MACE-MPA-0+D3(BJ) (machine-learned potential) run on Bi2Te2S (No. 160) finished: lowest ω_opt(Γ) (< 0 if imaginary) = 44.09 cm^-1
PET-OMAD-S (machine-learned potential) run on La2NP (No. 166), +0.5% biaxial strain parallel to (0001) finished: atomic volume = 22.3 Å3/atom
GGA-PBE run on Nb2WMo (Cmm2), -0.8% uniaxial strain along [100] finished: longest center-to-vertex distance in the Mo coordination polyhedron = 3.234 Å, mean transverse strain ε_trans = 0.250 %
r2SCAN+rVV10 run on Cd4SSe3 (No. 123) finished: atomic volume = 22.1 Å3/atom
GGA-PBEsol run on Zr3Ag3Hg2 (No. 25), pressure: 8 GPa finished: atomic volume = 18.2 Å3/atom
bond-order (force field) run on Cd2SeTe (P3m1) finished: G_Hill = 17.90 GPa, Young's modulus E in the Hill approximation = 47.20 GPa, C11 = 66.01 GPa, C12 = 35.76 GPa, C13 = 28.02 GPa, C33 = 74.80 GPa
GGA-PBE run on BiCu2InO4 (P2/m) (remark: without LO-TO splitting) finished: maximum zone-center phonon frequency (no LO-TO splitting) = 607 cm^-1
GGA-PBEsol run on Cd4Hg4S7Se (No. 6), +1% biaxial strain in (001), no Poisson relaxation finished: mean NN distance = 2.556 Å, distance from mercury to the closest atom in its first coordination shell = 2.550 Å, longest center-to-vertex distance in the Hg coordination polyhedron = 2.659 Å
PBE+D3(BJ) run on Mo4S3Te5 (No. 6), -1.5% biaxial strain parallel to (001) finished: atomic volume = 21.3 Å3/atom
GGA-PBE run on Pb2ZrHfO6 (No. 160) finished: volumetric mass density = 8.735 g/cc, mean NN distance = 2.126 Å, cell parameter a = 5.906 Å, cell parameter along the c axis = 14.73 Å, average nearest-neighbor distance at the 6-coordinate Hf site = 2.102 Å
DFT-LDA run on Ga3AlN4 (No. 115) finished: atomic volume = 11.0 Å3/atom
GGA-PBEsol run on Cs2PtC2 (No. 164) finished: atomic volume = 28.0 Å3/atom [observed: volume 28.71 Å³/atom (diffraction)]